DFT results

[r²SCAN] TiO2 in C2/m: cell volume per atom = 12.7 Å³ per atom [measured: TiO2 (P42/mnm): volume 10.41 Å³/atom (diffraction)]
[r2SCAN+U] Mg3V2O8 in Cmce: cell volume per atom = 11.0 Å³ per atom
[r²SCAN] Re4CN in P-6m2: cell volume per atom = 11.5 Å³ per atom
[r²SCAN] La3Pt2 in R-3: cell volume per atom = 28.0 Å³ per atom